Crystal; Space group; System; Method; Remark; Result; lab value
BiCa2O6Ta; P4/mmm; -; BLYP; -; energy of formation -2.4 eV per atom; -
high-temperature tetragonal niobyl phosphate; -; -; PBE; -; lowest optical phonon at the zone centre (negative if imaginary) 55.83 cm⁻¹; -
AlGaN4Sc2; Cm; -; PBE; -; hole mass (harmonic mean over directions) 0.424 m_e; -
I2KLiO8; R-3m; pressurized to 2.5 GPa; PBEsol; doubtful; hole mass (harmonic mean over directions) 2.404 m_e; -
CoMnPb; F-43m; -; PBEsol; -; "density 9.820 g/cm³; mean distance to the nearest neighbour 2.603 Å; lattice constant a 6.011 Å; mean distance from the Pb site to its 8 nearest neighbours 2.603 Å"; -
zinc-blende GaN; F-43m; -; optB86b-vdW; -; "Poisson's ratio (Hill average) 0.258; Vickers hardness (empirical estimate) 15.78 GPa; longitudinal speed of sound in a polycrystal 7.293 km/s; transverse speed of sound in a polycrystal 4.166 km/s; elastic Debye temperature 609.7 K"; "Knoop hardness 1830 kgf/mm², or 17.95 GPa (zincblende); GaN (P63mc): Poisson's ratio 0.183 (298 K), longitudinal speed of sound 7.8 km/s (from the single-crystal elastic constants), transverse speed of sound 4.444 km/s (single crystal, average of measured single-crystal elastic constants), Debye temperature 600 K (298 K)"
AgCu2Ni3Sn2; Cmmm; (100) biaxial strain, ε∥ = +1.6%, ε⊥ = 0; PET-OMat-S (machine-learned potential); -; "energy relative to the unstrained cell 6.037 meV/atom; mean in-plane stress, positive in tension 4.006 GPa"; -
Co2CuTa; P4/mmm; -; PBEsol; -; energy of formation -0.2 eV per atom; -
P2PbSi; P3m1; -; PBEsol; -; "density 4.729 g/cm³; mean distance to the nearest neighbour 2.350 Å; lattice constant a 3.722 Å; lattice constant c 8.699 Å; mean distance from the P site to its 8 nearest neighbours 3.163 Å"; -
CuRb5Se3; P-62m; -; r²SCAN; -; volume 40 Å³ per atom; -
Al2NbTi; Cmmm; -; PBEsol; -; "density of states within about 0.2 eV of the Fermi level 0.632 states/eV per atom; mean Fermi velocity 4.219 10⁵ m/s; Drude plasma energy (mean over directions) 4.963 eV; resistivity times mean free path, ρλ (mean over directions) 10.38 10⁻¹⁶ Ω m²"; -
GeS3SeSn; P3m1; -; PBE+D3(BJ); -; energy of formation -0.4 eV per atom; -